First-principles data

Q: What does HSE06 give for HfGeO4 (I41/a)?
A: The theoretical band gap E$_g$ is 6.25 eV.

Q: What does HSE06 give for the potassium aluminum telluride K$_3$AlTe$_3$ (No. 14)?
A: The theoretical band gap E$_g$ is 2.98 eV.

Q: What does r2SCAN give for the Sr-La-Al compound SrLaAl$_4$ (No. 216)?
A: The theoretical band gap E$_g$ is 0.00 eV.

Task: estimate the G0W0 with spin-orbit coupling result for the silver cadmium indium sulfide AgCd$_2$InS$_4$ (No. 31).
Answer: theoretical band gap E$_g$ 1.97 eV

Task: estimate the HSE06+D3 result for GaTe (R3m).
Answer: theoretical band gap E$_g$ 0.63 eV
Experimentally, GaTe (C2/m) has a band gap of 1.66 eV (298 K).

Task: estimate the HSE06 result for Bi24CuSb7Te48 (Cm).
Answer: theoretical band gap E$_g$ 0.00 eV

Task: estimate the r²SCANh result for Bi$_8$Y$_7$Sr$_{16}$GeO$_{48}$ (No. 1).
Answer: theoretical band gap E$_g$ 0.93 eV

Q: What does r²SCANh give for Cs$_2$GeCl$_6$ (No. 225)?
A: The theoretical band gap E$_g$ is 3.47 eV.

Q: What does r²SCANh give for CuGeON (No. 26)?
A: The theoretical band gap E$_g$ is 2.05 eV.

Task: estimate the r²SCAN+rVV10 result for CuGeAsTe (Pca21).
Answer: theoretical band gap E$_g$ 0.00 eV

Task: estimate the HSE06 result for Hg$_7$FeAs$_8$P$_8$ (No. 1).
Answer: theoretical band gap E$_g$ 0.00 eV

Q: What does HSE06+D3 give for TiSnSe3 (Pnma)?
A: The theoretical band gap E$_g$ is 0.37 eV.

Q: What does DD-RSH-CAM with spin-orbit coupling give for Ga$_2$TeSe$_2$ (No. 9)?
A: The theoretical band gap E$_g$ is 1.47 eV.

Q: What does HSE06 give for the aluminum zirconium tungsten oxide Al$_{15}$ZrW$_8$O$_{48}$ (No. 1)?
A: The theoretical band gap E$_g$ is 0.98 eV.

Task: estimate the HSE06 result for CsSnI3 (Pnma).
Answer: theoretical band gap E$_g$ 2.72 eV

Q: What does HSE06 give for ReGe2 (Pnma)?
A: The theoretical band gap E$_g$ is 0.00 eV.

Q: What does DD-r²SCANH with spin-orbit coupling give for orthorhombic Cu$_8$GeS$_6$?
A: The theoretical band gap E$_g$ is 1.62 eV.

Task: estimate the HSE06 result for Pb4MnSn11Te16 (Cm).
Answer: theoretical band gap E$_g$ 0.31 eV

Q: What does DD-r²SCANH with spin-orbit coupling give for K$_2$GeSe$_3$ (No. 2)?
A: The theoretical band gap E$_g$ is 3.43 eV.

Task: estimate the r2SCAN result for the yttrium gallium oxide Y$_6$Ga$_2$O (No. 14).
Answer: theoretical band gap E$_g$ 0.00 eV

Q: What does HSE06 give for the cadmium beryllium zirconium oxide Cd$_{15}$Be$_8$ZrO$_{24}$ (No. 1)?
A: The theoretical band gap E$_g$ is 0.00 eV.

Q: What does HSE06 give for BiIrSe (P213)?
A: The theoretical band gap E$_g$ is 1.24 eV.

Q: What does TASK give for CuLa$_3$GeSe$_7$ (No. 173)?
A: The theoretical band gap E$_g$ is 1.92 eV.
As measured, it has a band gap of 2.0 eV (hexagonal, approximate value).

Q: What does DD-RSH-CAM with spin-orbit coupling give for wurtzite-kesterite ZnAg$_2$SiS$_4$?
A: The theoretical band gap E$_g$ is 3.53 eV.
In experiments on ZnAg2SiS4 (Pc), the optical gap is 3.28 eV (at an unstated temperature, by diffuse reflectance spectroscopy).